Calculated properties

LDA run on ZrTiSi₄ [No. 22], (110) facet, 4.3 Å thick (remark: doubtful: it includes the strain energy of another functional's geometry) finished: surface energy = 2.07 J/m2
PET-MAD-S 1.6 (machine-learned potential) run on Ti₂SiGe [No. 12] finished: shear modulus (VRH average) = 40.42 GPa, Hill-averaged Young's modulus = 109.4 GPa
HSE06 run on Pb₂SeTe [No. 2] finished: calculated widest gap in the density of states around EF = 0.900 eV, calculated HOMO-LUMO gap = 0.900 eV [experiment: PbSe0.5Te0.5 (alloy, Fm-3m): band gap = 0.3 eV (300 K, optical gap)]
PBEsol run on Cu₄SnP₁₀ [No. 160], substitutional oxygen on the phosphorus site (site 1 of 4), 1 of 20 replaced finished: substitution energy = -0.42 eV
PBEsol run on InGa₃As₂Sb₂ [No. 156], (112̄0) facet, 8.6 Å thick finished: E_vac − E_CBM = 3.74 eV
PBE run on IrCuAl₂ [No. 67], (110) facet, 8.7 Å thick finished: average distance from each atom to its closest neighbor = 2.529 Å, height difference between the highest and lowest nuclei in the film = 6.812 Å, minimum interatomic distance = 2.473 Å
EAM (force field) run on PdNiAu₂ [No. 123] (remark: without LO-TO splitting) finished: top zone-centre optical mode = 199 cm⁻¹
PET-OMat-S+D3(BJ) (machine-learned potential) run on Si₂N₂O (disilicon dinitride oxide) [No. 36], (010) facet, 11.1 Å thick finished: surface energy = 2.32 J/m2